Calculated properties

With PBEsol, we obtain for ZrTaNb2N4 (Pmm2) (remark: without LO-TO splitting) a top zone-centre optical mode of 664 cm⁻¹.

With r²SCAN, we obtain for Mg2CdZnSe4 (R3m) (on the lattice of Mg2CdZnS4) a calculated band gap of 2.2 eV.

With optB86b-vdW, we obtain for Ga₂PSb (C2/m, #12) an E_f of 0.0 eV atom⁻¹.

With r2SCAN+D3(BJ), we obtain for HfZrSnS6 (P312) a CBM effective mass of 0.54 m0.

With PBEsol, we obtain for Co₄PtSc (F4̄3m, #216) a calculated band gap of 0.0 eV.

With HSE06, we obtain for SnHgCu₂SSe₃ (Cm, #8) an average volume per atom of 24 Å³ per atom.

Measurements on VBiO4 (I41/amd) find a volume of 14.63 Å³/atom (diffraction). Calculations on tetragonal zircon VBiO₄ (I4₁/amd, #141) with HSE06 yield an average volume per atom of 14 Å³ per atom.

With PET-OMat-S+D3(BJ) (machine-learned potential), we obtain for chalcopyrite ZnGeN₂ an E_f of -0.3 eV atom⁻¹.

Experiment gives VLuO4 (I41/amd) a volume of 12.80 Å³/atom (298 K, diffraction). With optPBE-vdW, we obtain for scheelite-type VLuO₄ an average volume per atom of 12 Å³ per atom.

With vdW-DF3-opt1, we obtain for AuNbTiHf (P4mm, #99) an E_f of -0.3 eV atom⁻¹.

Calculations on hcp Rh (P6₃/mmc, #194) (at 12 GPa) with HSE06 (remark: doubtful) yield a ⟨vF⟩ of 5.010 10⁵ m/s.

Calculations on Ge₂BiSbSe₅ (Cm, #8) (+1% uniaxial strain along [100], other dimensions held) with PBEsol yield a lowest zone-center optical phonon frequency (negative if imaginary) of -47.66 cm⁻¹.

Calculations on InGaAsN (P3m1, #156) with PET-OMat-S (machine-learned potential) yield a Voigt–Reuss–Hill shear modulus of 13.35 GPa, a polycrystalline Young's modulus (Hill) of 37.60 GPa, an elastic constant C11 of 78.58 GPa, an elastic constant C12 of 52.34 GPa, an elastic constant C13 of 57.89 GPa and an elastic constant C33 of 148.7 GPa.

Calculations on In3Al2N4Sb (R3m) with r2SCAN+SOC (remark: doubtful: it includes the strain energy of another functional's geometry) yield an E_f of -0.4 eV atom⁻¹.

Calculations on La₃CdO (Pm3̄m, #221) with SevenNet-l3i5 (machine-learned potential) yield a lowest zone-center optical phonon frequency (negative if imaginary) of 36.85 cm⁻¹.

Calculations on YInSc₂N₄ (Cmmm, #65) with PET-OMAD-S (machine-learned potential) yield a compression modulus of 185 GPa.

Calculations on SnTa₂Mg (P4/mmm, #123) with optB86b-vdW yield a lowest zone-center optical phonon frequency (negative if imaginary) of 117.4 cm⁻¹.

Calculations on SrNbO3 (P4/mbm) with mBEEF (remark: doubtful: it includes the strain energy of another functional's geometry) yield an energy per atom referenced to the I4/mcm structure of -3.85 meV per atom.

With r²SCAN, we obtain for Zn₂TeSe (Cm, #8) (+0.8% biaxial strain in the (001) plane) a lowest zone-center optical phonon frequency (negative if imaginary) of 39.45 cm⁻¹.

With PET-OMAD-S (machine-learned potential), we obtain for ScCaS₂ (P6₃/mmc, #194) an E_f of -2.0 eV atom⁻¹.

Calculations on Cs₅H₃F₂ (C2/m, #12) (+2.4% biaxial strain in the (001) plane) with HSE06 yield a calculated band gap of 3.9 eV.

With PBEsol, we obtain for NaCuHgSnSe4 (I-4) (remark: without LO-TO splitting) a top zone-centre optical mode of 227 cm⁻¹.

Calculations on Mn₃V₆Ti₂Hf (Immm, #71) (-2.4% biaxial strain in the (001) plane) with PET-OMat-S (machine-learned potential) yield an E_strain of 15.47 meV per atom and an average in-plane normal stress (+ tensile, − compressive) of -7.643 GPa.

Calculations on CsBH₄ (F4̄3m, #216) with DSH yield a calculated lowest direct bandgap of 9.348 eV.

Calculations on PdNbSi (P6₃/mmc, #194) with SevenNet-0 (machine-learned potential) yield a Voigt–Reuss–Hill shear modulus of 55.24 GPa, a polycrystalline Young's modulus (Hill) of 151.5 GPa, an elastic constant C11 of 313.4 GPa, an elastic constant C12 of 207.6 GPa, an elastic constant C13 of 147.7 GPa and an elastic constant C33 of 208.0 GPa.

With PBEsol, we obtain for Sn₃Rh₃Zr₃Li₂Na (Imm2, #44) an average volume per atom of 17 Å³ per atom.

With PBEsol, we obtain for Al₇P₅Sb₂ (R3m, #160) a lowest zone-center optical phonon frequency (negative if imaginary) of 35.34 cm⁻¹, an average lattice thermal conductivity at room temperature of 23.81 W/mK, a κph(300 K) perpendicular to the c axis of 29.74 W/mK, a phonon thermal conductivity along the c-axis at room temperature of 11.94 W/mK and a κl,avg (300 K, no isotope scattering) of 24.02 W/mK.

Calculations on CdI2-type NiO₂ (+1.5% uniaxial strain along [1-100], other dimensions held) with DSH yield a calculated lowest direct bandgap of 2.723 eV.

With optPBE-vdW, we obtain for Au₂MgSrSi₂ (P3̄m1, #164) a density of electronic states g(E) within roughly 0.2 eV on either side of the Fermi level of 0.384 states/eV per atom.

With TM, we obtain for Mo₈SiGe₃ (P422, #89) an E_f of -0.2 eV atom⁻¹.

Calculations on CoMg₂Sr₃O₆ (C2, #5) with SCAN+rVV10 yield a largest atomic spin magnetic moment of 2.551 μB.

With optB86b-vdW, we obtain for Pb₂ZnBeSb₂As₂ (P1, #1) a density of electronic states g(E) within roughly 0.4 eV on either side of the Fermi level of 0.178 states/eV per atom.